Computed values

At the HSE06 hybrid DFT level, HfWSi2C4 [P3m1] shows a min. optical phonon freq. at Γ (imag. as negative) of 55.04 cm^-1.
According to PET-OMat-S (machine-learned potential), Na2Ag2Br3I [C2, no. 5] has a ΔHf of -1.00 eV/atom.
According to r2SCAN+rVV10, Cu2CdSiSSe3 [Cm, no. 8] (+0.8% uniaxial strain along [100]) has a cell volume per atom of 21.3 Å^3/atom.
According to PET-MAD-S 1.6 (machine-learned potential), CdInAlTe4 [I-4, no. 82] has a compression modulus of 26 GPa.
According to GW (G0W0@PBE), Sc2Ti2O7 [C2/m, no. 12] (on the lattice of Sc2Si2O7) has a calculated bandgap of 5.79 eV.
In experiments on PbF2 (cubic, Fm-3m), the band gap is 5.0 eV. At the RS-DDH level, PbF2 [P42/mnm] shows a calculated bandgap of 6.06 eV.
At the HSE06 hybrid DFT level, Rb2In4IClBr4 [Cmmm, no. 65] shows a ΔHf of -1.10 eV/atom.
At the DFT (PBEsol) level, K2HgBrCl3 [Cm, no. 8] shows a cell volume per atom of 29.5 Å^3/atom.
At the DFT-LDA level, TlHfS2Cl [P21/m, no. 11] (+1.5% uniaxial strain along [010]) shows a calculated smallest direct gap of 1.313 eV.
As measured, CuAl (C2/m) has a volume of 14.03 Å³/atom (diffraction). According to WC, CuAl [Cmme, no. 67] has a cell volume per atom of 13.1 Å^3/atom.
At the DFT (PBEsol) level, Ga4PAsSb2 [Amm2, no. 38] shows a cell volume per atom of 24.8 Å^3/atom.
According to SCAN+rVV10, LiNb3O8 [Cm, no. 8] has a ΔHf of -2.91 eV/atom.
At the HSE06 hybrid DFT level, K3YI6 [R-3, no. 148] shows a cell volume per atom of 48.8 Å^3/atom.
At the DFT-LDA level, PbWF6 [Fm-3m, no. 225] (on the lattice of CaWF6) shows a calculated bandgap of 0.00 eV.
At the DFT (PBEsol) level, Sc4NiIr3 [I4/mmm, no. 139] shows an electronic density of states near the Fermi level (within about 0.2 eV) of 0.422 states/eV per atom, a VRH shear modulus G of 63.77 GPa, an E_VRH of 169.5 GPa, a C11 of 251.3 GPa, a C12 of 102.7 GPa and a C13 of 142.0 GPa.
At the r2SCAN meta-GGA level, In7P3As3Sb [R3m, no. 160] shows a cell volume per atom of 28.2 Å^3/atom.
According to r2SCAN meta-GGA, ordered Sn0.1Si0.3Ge0.6 [Cm, no. 8] has a crystal density of 4.608 g/cm3, a mean nearest-neighbour distance of 2.418 Å, a cell length a of 20.89 Å, a b-axis lattice constant of 4.022 Å, a cell length c of 5.692 Å and a conventional unit cell angle β of 105.7 deg.
According to HSEsol, Hg2Be3S5 [R3m, no. 160] has a calculated bandgap of 1.89 eV.
According to HSE06 hybrid DFT, GdCoGe3 [Fmm2, no. 42] has a calculated bandgap of 0.00 eV.
At the LAK level, YbPtSb [F-43m, no. 216] shows an electronic density of states near the Fermi level (within about 0.4 eV) of 0.633 states/eV per atom.
According to DFT (PBEsol), LiZnAs [P63/mmc, no. 194] (remark: doubtful) has an orientationally averaged electronic relative permittivity εr,∞ of 16.07 and a static refractive index n(0) averaged over directions of 4.009.
At the PBEsol+D3(BJ) level, chalcopyrite AuInTe2 shows a ΔHf of -0.07 eV/atom.
At the PET-OMAD-S (machine-learned potential) level, K2Ag2SeTe [P-6m2, no. 187] shows a compression modulus of 26 GPa.
According to DFT (PBEsol), HgZn2SeTe2 [Imm2, no. 44] has a ΔHf of -0.35 eV/atom.